Simulation summary

With evGW@r2SCAN, we obtain for monoclinic Ag$_2$CsCl$_2$I [P2$_1$/m, monoclinic] a calculated smallest direct gap of 4.571 eV.

With M11, we obtain for Mg2CdHgTe4 [P3m1] a calculated smallest direct gap of 5.346 eV.

With LC-ωPBE, we obtain for CaMgS2 [P4/mmm] (+3.6% biaxial strain in the (001) plane) a calculated smallest direct gap of 7.951 eV.

Calculations on beta-CuCNS [P6$_3$mc, hexagonal] (+1% biaxial strain in the (10-10) plane, other dimensions held) with SCAN0 yield a calculated smallest direct gap of 4.488 eV. When CuCNS (rhombohedral beta-CuCNS, R3m) is measured, the smallest direct gap is 3.84 eV (film, UV-vis absorption).

With r2SCAN0, we obtain for monoclinic BiInO$_4$ [P2/c, monoclinic] a calculated smallest direct gap of 2.106 eV.

With DD-RSH-CAM, we obtain for tetragonal SrK$_2$SiO$_4$ [I$\bar{4}$2m, tetragonal] a calculated smallest direct gap of 7.256 eV.

Calculations on GaClBr2 [P1] (on the lattice of InClBr2) with DD-RSH-CAM+SOC yield a calculated smallest direct gap of 4.770 eV.

Calculations on InGaAl2P2Sb2 [P2] (-1.2% biaxial strain in the (001) plane) with M06 yield a calculated smallest direct gap of 1.467 eV.